γ′-Ni3Al, uniaxial ε_[111] = +1.6%, ε⊥ = 0
functional: vdW-DF2
near-Fermi-level density of states (DOS, window half-width ≈ 0.2 eV): 0.966 states/eV per atom
average vF: 2.294 10⁵ m/s
spin polarization P close to the Fermi level: -45.53 %
largest on-site spin moment: 0.246 Bohr magnetons
elastic strain energy: 2.548 meV/atom
σ (uniaxial, tension positive): 4.163 GPa
lab value: unstrained Ni3Al (cubic Cu3Au type (L1_2), Pm-3m): ordered moment = 0.075 μB (for Ni, magnetisation)

Ce2Pt4ZnAl3 (P-4m2)
functional: GGA-PBEsol
remark: doubtful
near-Fermi-level density of states (DOS, window half-width ≈ 0.2 eV): 1.589 states/eV per atom

cubic V3Ag (Pm-3m, no. 221), pressurized to 2.5 GPa
functional: r²SCAN
near-Fermi-level density of states (DOS, window half-width ≈ 0.2 eV): 1.619 states/eV per atom
average vF: 2.422 10⁵ m/s

rhombohedral Sr2Cu2Al (R-3m, no. 166), -1.2% equibiaxial strain in (0001)
functional: HSEsol
near-Fermi-level density of states (DOS, window half-width ≈ 0.2 eV): 0.500 states/eV per atom

Pd6InGe (Fmmm)
functional: r²SCAN
near-Fermi-level density of states (DOS, window half-width ≈ 0.2 eV): 0.447 states/eV per atom

Mo (Im-3m)
functional: r2SCAN+rVV10
near-Fermi-level density of states (DOS, window half-width ≈ 0.2 eV): 0.566 states/eV per atom
average vF: 8.420 10⁵ m/s

hexagonal Mn3ZnGe2 (P6/mmm, no. 191), same cell size and shape as Mn3SnGe2
functional: HSE
near-Fermi-level density of states (DOS, window half-width ≈ 0.2 eV): 0.387 states/eV per atom
spin polarization P close to the Fermi level: -58.25 %
largest on-site spin moment: 3.549 Bohr magnetons

trigonal Ta2MoSe4Te2 (P3m1, no. 156), +3% equibiaxial strain in (0001)
functional: MVS
near-Fermi-level density of states (DOS, window half-width ≈ 0.2 eV): 0.679 states/eV per atom

monoclinic HfVSeTe3 (Pm, no. 6)
functional: r2SCAN+rVV10
near-Fermi-level density of states (DOS, window half-width ≈ 0.2 eV): 0.356 states/eV per atom
spin polarization P close to the Fermi level: 44.89 %
shear modulus (VRH average): 18.70 GPa
E_VRH: 47.06 GPa
largest on-site spin moment: 1.782 Bohr magnetons
Hill-averaged Poisson ratio: 0.258

tetragonal YRuPO (P4/nmm, no. 129), +1% equibiaxial strain in (001)
functional: vdW-DF2
near-Fermi-level density of states (DOS, window half-width ≈ 0.2 eV): 0.301 states/eV per atom

SiPd2 (I4/mmm)
functional: HSE
near-Fermi-level density of states (DOS, window half-width ≈ 0.2 eV): 0.267 states/eV per atom

tetragonal NpAsS (P4/nmm, no. 129), +1.5% (001) biaxial strain, out-of-plane dimension fixed
functional: GGA-PBEsol
near-Fermi-level density of states (DOS, window half-width ≈ 0.2 eV): 1.847 states/eV per atom
spin polarization P close to the Fermi level: 86.28 %
largest on-site spin moment: 3.574 Bohr magnetons
elastic strain energy: 7.546 meV/atom
mean biaxial stress (tension positive): 4.094 GPa

hexagonal Zr6FeGaSn (P-6, no. 174), -3% (0001) biaxial strain, out-of-plane dimension fixed
functional: mBEEF
near-Fermi-level density of states (DOS, window half-width ≈ 0.2 eV): 1.057 states/eV per atom
elastic strain energy: 32.75 meV/atom
mean biaxial stress (tension positive): -8.912 GPa

tetragonal SrCo4P3 (P4/mmm, no. 123)
functional: MS-PBEl
near-Fermi-level density of states (DOS, window half-width ≈ 0.2 eV): 0.390 states/eV per atom

orthorhombic VCrB2 (Amm2, no. 38), +1.5% equibiaxial strain in (001)
functional: GGA-PBEsol
near-Fermi-level density of states (DOS, window half-width ≈ 0.2 eV): 0.579 states/eV per atom
average vF: 3.413 10⁵ m/s
elastic strain energy: 7.743 meV/atom
mean biaxial stress (tension positive): 9.551 GPa

trigonal Y2ZrN3 (P-3m1, no. 164)
functional: r²SCAN
near-Fermi-level density of states (DOS, window half-width ≈ 0.2 eV): 0.182 states/eV per atom

ScAuAl (P-62m)
functional: GGA-PBEsol
near-Fermi-level density of states (DOS, window half-width ≈ 0.2 eV): 0.315 states/eV per atom
shear modulus (VRH average): 58.78 GPa
E_VRH: 151.0 GPa
elastic constant C11: 203.7 GPa
elastic constant C12: 68.68 GPa
elastic constant C13: 97.60 GPa

trigonal V3CoNi2Si3 (P3m1, no. 156)
functional: MN15-L
near-Fermi-level density of states (DOS, window half-width ≈ 0.2 eV): 0.707 states/eV per atom

monoclinic PdAuAg2In6 (P2, no. 3)
functional: r²SCAN
remark: doubtful: the k-mesh, or the interpolation on it, may be too coarse
near-Fermi-level density of states (DOS, window half-width ≈ 0.2 eV): 0.340 states/eV per atom

tetragonal Ti3Mo (I4/mmm, no. 139)
functional: r²SCAN
remark: doubtful: the average over energy may be far from the value at the Fermi level itself, and can even change the other way
near-Fermi-level density of states (DOS, window half-width ≈ 0.2 eV): 1.331 states/eV per atom

tetragonal Ba2Ag4InGe3 (P-4m2, no. 115)
functional: r2SCAN+rVV10+SOC
near-Fermi-level density of states (DOS, window half-width ≈ 0.2 eV): 0.450 states/eV per atom

cubic K2BiRuO6 (Fm-3m, no. 225)
functional: r2SCAN-L
near-Fermi-level density of states (DOS, window half-width ≈ 0.2 eV): 0.516 states/eV per atom
spin polarization P close to the Fermi level: 88.24 %
largest on-site spin moment: 0.712 Bohr magnetons

γ-MoC (P-6m2), -1% uniaxial strain along [1-100]
functional: GGA-PBEsol
near-Fermi-level density of states (DOS, window half-width ≈ 0.2 eV): 0.210 states/eV per atom
average vF: 5.698 10⁵ m/s
elastic strain energy: 2.011 meV/atom
σ (uniaxial, tension positive): -6.134 GPa

Cd5STe4 (R-3m)
functional: r²SCAN
near-Fermi-level density of states (DOS, window half-width ≈ 0.2 eV): 0.286 states/eV per atom

VNi2Si (P21/m)
functional: WC
near-Fermi-level density of states (DOS, window half-width ≈ 0.2 eV): 0.703 states/eV per atom

rhombohedral TiIn2AlO6 (R3, no. 146)
functional: r2SCAN-L
near-Fermi-level density of states (DOS, window half-width ≈ 0.2 eV): 0.449 states/eV per atom
spin polarization P close to the Fermi level: 93.88 %
largest on-site spin moment: 0.765 Bohr magnetons

hexagonal VGa2 (P6222, no. 180)
functional: HSE
near-Fermi-level density of states (DOS, window half-width ≈ 0.2 eV): 0.440 states/eV per atom

tetragonal Ca2LiZn3Al4 (P-4m2, no. 115)
functional: HSE
remark: doubtful
near-Fermi-level density of states (DOS, window half-width ≈ 0.2 eV): 0.327 states/eV per atom

rhombohedral Hf4N3 (R-3m, no. 166)
functional: r²SCAN
near-Fermi-level density of states (DOS, window half-width ≈ 0.2 eV): 0.310 states/eV per atom

monoclinic TaMo2Se6 (Cm, no. 8), -2.4% equibiaxial strain in (001)
functional: revTPSS
near-Fermi-level density of states (DOS, window half-width ≈ 0.2 eV): 0.439 states/eV per atom

Fe2CoMn3 (P2/m)
functional: optB88-vdW+SOC
remark: not the ground state; doubtful
near-Fermi-level density of states (DOS, window half-width ≈ 0.2 eV): 1.503 states/eV per atom

CoPtCu5 (Cm)
functional: vdW-DF-cx
near-Fermi-level density of states (DOS, window half-width ≈ 0.2 eV): 0.716 states/eV per atom
spin polarization P close to the Fermi level: -53.36 %
largest on-site spin moment: 1.517 Bohr magnetons